{"formula": "zincblende InP (1 1 0) surface", "case": "4.2-Å-thick slab", "xc": "HSE06@PBE", "VBM depth below vacuum [eV]": 5.76, "measured": "ionisation energy = 5.69 eV (zincblende, (110) face, 300 K, photoemission)"}
{"formula": "CdHgSeTe", "sg": "P3m1", "case": "(11-20) surface, 11.4 Å film", "xc": "DFT-PBE", "VBM depth below vacuum [eV]": 5.24}
{"formula": "wolframite-type NbScO₄ (0 0 1) surface", "case": "10.1-Å-thick slab", "xc": "DFT-PBEsol", "VBM depth below vacuum [eV]": 6.79}
{"formula": "Ga₃TeSe₂", "case": "sheet", "xc": "revPBE+D3(BJ)", "VBM depth below vacuum [eV]": 5.43}
{"formula": "ordered Cd₀.₅Hg₀.₅Te (112̄0) surface", "sg": "P3m1, #156", "case": "6.9-Å-thick slab", "xc": "LAK", "VBM depth below vacuum [eV]": 5.43}
{"formula": "Al₂S₃ (0001) surface", "sg": "R3̄c, #167", "case": "5.4-Å-thick slab", "xc": "DFT (LDA)", "VBM depth below vacuum [eV]": 6.13}
{"formula": "In₃Te₂S", "case": "sheet", "xc": "HSE06@PBE", "VBM depth below vacuum [eV]": 6.05}
{"formula": "K2ClI", "sg": "R-3m", "case": "(11-20) surface, 11.4 Å film", "xc": "HSE06@PBE", "VBM depth below vacuum [eV]": 6.02}
{"formula": "SrAs₂O₆ (112̄0) surface", "sg": "P3̄1m, #162", "case": "9.8-Å-thick slab", "xc": "DFT-PBEsol", "VBM depth below vacuum [eV]": 7.32}
{"formula": "zincblende CdS (1 1 0) surface", "sg": "F4̄3m, #216", "case": "4.2-Å-thick slab", "xc": "PBE0@PBE", "VBM depth below vacuum [eV]": 6.98, "measured": "CdS (phase not stated): ionisation energy = 6.7 eV (single crystal, (110) face, 1x1 surface)"}
{"formula": "ordered GaSe₀.₅S₀.₅", "case": "sheet", "xc": "DFT-PBE", "remark": "doubtful", "VBM depth below vacuum [eV]": 5.91}
{"formula": "zinc-blende ZnSe", "sg": "F-43m", "case": "(110) surface, 7.9 Å film", "xc": "revPBE", "VBM depth below vacuum [eV]": 5.51, "measured": "ionisation energy = 6.82 eV ((110) face)"}